Calculations on Cu<sub>2</sub>InGaO<sub>4</sub> (P-3m1) with rSCAN yield a calculated electronic band gap of 0.75 eV.
When Mg0.5Zn0.5O (alloy) is measured, the band gap is 4.5 eV (film, metastable solid solution). Calculations on ordered Mg<sub>0.5</sub>Zn<sub>0.5</sub>O (Cmmm) with r2SCAN0 yield a calculated electronic band gap of 4.78 eV.
With LDA, we obtain for magnesium metavanadate (110) (C2/m) (12.7 Å thick film) a calculated electronic band gap of 2.53 eV.
Calculations on Pb<sub>2</sub>MoWO<sub>8</sub> (I-4) with r2SCAN yield a calculated electronic band gap of 3.02 eV.
Calculations on a 2D slab of TaNbSe<sub>2</sub>Te<sub>2</sub> with PBE+rVV10L yield a calculated electronic band gap of 0.00 eV.
With rev-vdW-DF2, we obtain for manganese antimonide (P6<sub>3</sub>/mmc) a calculated electronic band gap of 0.00 eV.
Experiment gives Si0.5Ge0.5 (alloy, amorphous) an optical gap of 1.43 eV (film, hydrogenated a-Si,Ge:H, about 50 at.% Ge, magnetron sputtered, Tauc plot). Calculations on ordered Si<sub>0.5</sub>Ge<sub>0.5</sub> (010) (Cm) (5.9-Å-thick slab passivated with hydrogen) with PBE0@PBE yield a calculated electronic band gap of 2.79 eV.
When bulk Bi2Te2Se (R-3m) is measured, the band gap is 0.29 eV (maximum of Bi2Te3-Bi2Se3 alloy series, near this composition). Calculations on a 2D slab of Bi<sub>2</sub>Te<sub>2</sub>Se (R3m) (2L) with HSE06@PBE yield a calculated electronic band gap of 0.90 eV.
With PBEsol, we obtain for a slab cut parallel to the (110) plane of ordered Ta<sub>0.5</sub>Nb<sub>0.5</sub>C (film thickness ~11 Å, {100}-oriented with respect to the parent cubic axes, Ti in place of the outermost Nb) a calculated electronic band gap of 0.00 eV.
Calculations on ordered AlP<sub>0.75</sub>As<sub>0.25</sub> (11-20) (R3m) (5.9 Å thick film) with HSE06+D3(BJ) yield a calculated electronic band gap of 1.04 eV.
Calculations on Li<sub>2</sub>NbBiO<sub>6</sub> (11-20) (R-3) (5.3 Å thick film) with LDA yield a calculated electronic band gap of 0.94 eV.
Experiment gives bulk Ag (Fm-3m) a band gap of 0 eV (a metal, no gap). Calculations on silver (0001) (R-3m) (7.3 Å thick film) with WC+SOC yield a calculated electronic band gap of 0.00 eV.
Calculations on In<sub>2</sub>GaP<sub>2</sub>As (010) (Imm2) (12.3 Å thick film) with r2SCAN yield a calculated electronic band gap of 1.27 eV.
As measured, bulk Ga2O3 (α, corundum, R-3c) has a band gap of 5.1 eV. Calculations on α-gallium(III) oxide (0001) (6.7 Å thick film) with HSE06@PBE yield a calculated electronic band gap of 4.85 eV.
When CuCl (F-43m) is measured, the band gap is 3.4 eV (sphalerite, 4.2 K, direct). With HSE06, we obtain for zinc-blende copper(I) chloride (F-43m) a calculated electronic band gap of 2.40 eV.
As measured, NaNbO3 (Pbcm) has a band gap of 3.28 eV (approximate). With rSCAN, we obtain for T2-phase sodium niobate a calculated electronic band gap of 2.03 eV.
Calculations on the (100) surface of tetragonal YOCl (P4/nmm) (5.9 Å film) with PBE yield a calculated electronic band gap of 3.46 eV.
In the lab, bulk InP (sphalerite, F-43m) shows a band gap of 1.35 eV (at Γ). With HSE06@PBE, we obtain for zinc-blende indium phosphide (110) (F-43m) (12.6 Å thick film) a calculated electronic band gap of 1.59 eV.
As measured, Cd0.5Zn0.5S0.5Se0.5 (wurtzite, P63mc) has a band gap of 2.45 eV (film, 300 K, optical transmission). Calculations on CdZnSSe (11-20) (P3m1) (4.0 Å thick film) with HSE06@PBE yield a calculated electronic band gap of 3.54 eV.
Calculations on Mg<sub>2</sub>ZnCl<sub>6</sub> (C2/m) with WC yield a calculated electronic band gap of 4.53 eV.
Calculations on ordered Hf<sub>0.5</sub>Zr<sub>0.5</sub>As<sub>2</sub> (100) (Pmn2<sub>1</sub>) (5.5 Å thick film) with PBE yield a calculated electronic band gap of 0.00 eV.
With PBEsol, we obtain for Al4AsPSb2 (Pm) a calculated electronic band gap of 0.37 eV.
Calculations on Al<sub>4</sub>PAs<sub>2</sub>Sb (P3m1) with PBE0@PBE yield a calculated electronic band gap of 1.86 eV.
With HSE06@PBE, we obtain for ordered AlP<sub>0.5</sub>Sb<sub>0.5</sub> (P3m1) a calculated electronic band gap of 0.85 eV.